Calculated properties

MACE-MPA-0 (machine-learned potential) predicts that tungsten diphosphide in C2/m, #12 (sheared by +3% between the [010] and [001] axes) has a strain energy of 4.293 meV atom⁻¹ and a shearing stress of 3.069 GPa.
Measurements on Pd (Fm-3m) find a volume of 14.75 Å³/atom (diffraction). AM05 predicts that palladium has a cell volume per atom of 14.5 Å³ per atom.
DFT-LDA predicts that TiTa2NbAl12 in Pmmm (remark: doubtful: it includes the strain energy of another functional's geometry) has a formation energy of -0.37 eV per atom.
MACE-MPA-0 (machine-learned potential) predicts that CoPtAl5 in Cm has a bulk modulus B of 118 GPa.
PET-OMat-S (machine-learned potential) gives Pb3C2Ge in P63mc, #186 a bulk modulus B of 53 GPa.
rev-vdW-DF2 gives Ge2Si3C3Sn2 in P3m1 a cell volume per atom of 16.9 Å³ per atom.
rSCAN gives PbSnSb2 in P-6m2 (remark: doubtful: it includes the strain energy of another functional's geometry) a formation energy of 0.11 eV per atom.
PBE+U gives V2Ca4O9 in P63/m, #176 a theoretical gap between occupied and unoccupied bands at the sampled k-points (may overestimate the band gap, reported as 0 below 0.1 eV) of 2.54 eV.
RPBE gives TlKCl2 in P-3m1, #164 (at the lattice parameters of KTlBr2) a modulus of rigidity (Hill average) of 4.17 GPa, a VRH Young's modulus of 10.70 GPa, a c11 of 15.17 GPa, a c12 of 5.83 GPa and a c13 of 2.42 GPa.
WC gives CuNiIr2 in I4/mmm, #139 a mean density of states in a window of roughly ±0.2 eV centred on EF of 1.456 states/eV per atom and a mean Fermi velocity ⟨vF⟩ of 2.737 10⁵ m/s.
DFT (PBEsol) gives AlIn2P3 in Imm2, #44 a cell volume per atom of 23.6 Å³ per atom.
DFT (PBEsol) gives InBSb2 in P3m1, #156 a cell volume per atom of 25.2 Å³ per atom.
DFT (PBEsol) predicts that Sn3SeTe2 in C2/m, #12 (at the lattice parameters of Ge3SeTe2) has a mean density of states in a window of roughly ±0.4 eV centred on EF of 0.175 states/eV per atom.
WC predicts that LiFe3 in Pm-3m, #221 has a theoretical energy band gap of 0.00 eV.
vdW-DF2 predicts that Au5Sb in R32, #155 has a c33 of 113.7 GPa and a c44 of 19.24 GPa.
r²SCAN+rVV10 predicts that HfTiMo2Si4 in Pmm2 (remark: doubtful: it includes the strain energy of another functional's geometry) has a formation energy of -0.32 eV per atom.
PBE+D3 predicts that Al2PSb in P-4m2 (+2.4% uniaxial strain along [100]) has a cell volume per atom of 25.0 Å³ per atom.
DFT (PBE) gives Cd2Bi2O7 in C2/m a lowest optical-branch frequency at the BZ center (negative for an imaginary mode) of -92.91 cm-1.
DFT (PBEsol) predicts that PtNa2H6 in Fm-3m, #225 (+1% (001) biaxial strain) has a strain energy of 0.213 meV atom⁻¹ and an avg. in-plane stress (+ = tension) of 0.489 GPa.
DFT (PBE) gives hcp silver in P63/mmc, #194 a resistivity–mean free path product in the basal plane of 8.561 10⁻¹⁶ Ω m² and a c-axis resistivity–mean free path product of 9.130 10⁻¹⁶ Ω m².
As measured, LiAl (Fd-3m) at ambient pressure has a melting point of 718 °C, or 991 K. r2SCAN meta-GGA predicts that NaTl-type lithium aluminide (pressurized to 12 GPa) has a mean density of states in a window of roughly ±0.2 eV centred on EF of 0.114 states/eV per atom and a Tm of 1415 K.
PBE+D3 gives BiCuS2 in Amm2, #38 a mean density of states in a window of roughly ±0.2 eV centred on EF of 0.249 states/eV per atom and a mean Fermi velocity ⟨vF⟩ of 4.374 10⁵ m/s.
r2SCAN meta-GGA gives Al2GeSiO7 in Cm, #8 (remark: doubtful) a hole effective mass (harmonic mean over directions) of 1.960 mₑ.
r2SCAN meta-GGA gives Pb3Ba in R-3m, #166 (-0.75% (0001) biaxial strain) an ε⊥ (normal to the (0001) plane) of 0.422 %.